Task: estimate the DFT (r2SCAN) result for Ni6Y12Ca (space group Im-3, cubic).
Answer: average on-site plus induced spin moment μs per Ca 1.1 Bohr magnetons

In experiments on BaS3 (P-421m), the optical gap is 2.6 eV (give or take 0.1, at room temperature, from a Tauc plot of transmittance, on a polycrystalline film).
Task: estimate the hybrid DFT (HSE06) result for barium trisulfide (BaS3) (space group P-421m, tetragonal).
Answer: calculated smallest valence-to-conduction band separation at the same k-point 2.47 eV and calculated band gap including spin-orbit coupling 2.45 eV